Calculated properties

| Crystal | Space group | Functional | Rigidity modulus [GPa] | Young's modulus E [GPa] | experimental value |
|---|---|---|---|---|---|
| Zr₃ON | R-3 | DFT-r2SCAN | 112 | 283 | - |
| Bi₂MnTiO₆ | P2₁ | r2SCAN+U | 34 | 87 | - |
| Tl₂Bi | P-3m1 | DFT-PBEsol | 10 | 28 | - |
| AlSi₄C₄N | Pmn2₁ | r2SCAN+rVV10 | 185 | 435 | - |
| mullite-type Bi₂Al₄O₉ | - | DFT-r2SCAN | 79 | 194 | - |
| Pb₂Lu₂O₅ | P-4m2 | DFT-r2SCAN | 28 | 68 | - |
| MgTiB4 | P6/mmm | DFT-r2SCAN | 173 | 401 | - |
| Au₃InO₆ | C2/m | DFT-r2SCAN | 37 | 100 | - |
| Tm₂NiSn₆ | Cmmm | DFT-r2SCAN | 44 | 109 | - |
| NaSrAlTiO5 | C2 | DFT-r2SCAN | 57 | 147 | - |
| Co₃RhSi₈ | Pm-3m | DFT-r2SCAN | 59 | 161 | - |
| CaPt₃O₆ | C2/m | DFT-r2SCAN | 48 | 113 | - |
| MnAl₂O₄ | Pnma | r2SCAN+U | 71 | 185 | MnAl2O4 (Fd-3m): shear modulus = 88.7 GPa (single crystal, Brillouin scattering) |
| Lu₃O₄F | C2/m | DFT-r2SCAN | 66 | 173 | - |
| Mn₄Ga₃Ge | I4/mmm | DFT-r2SCAN | 64 | 157 | - |
| MgCdI₄ | I-4 | r2SCAN+rVV10 | 6 | 15 | - |
| Sr₂CaHgB₄O₁₀ | P-1 | DFT-r2SCAN | 28 | 76 | - |
| 6R-CaGe₂ | R-3m | DFT-r2SCAN | 39 | 96 | - |
| KZnGa₂P₃ | Ama2 | DFT-r2SCAN | 27 | 70 | - |
| Hf₂BeAs₂ | P6₃/mmc | DFT-r2SCAN | 64 | 165 | - |
| ScIr2O6 | P-31m | DFT-r2SCAN | 51 | 141 | - |
| K₃NaNi₂O₄ | C2/m | r2SCAN+U | 17 | 44 | - |
| Mg₈CuAg₂In₃ | P4/mmm | DFT-r2SCAN | 22 | 59 | - |
| GeSiSb | R-3m | r2SCAN+D4 | 26.9 | 64 | - |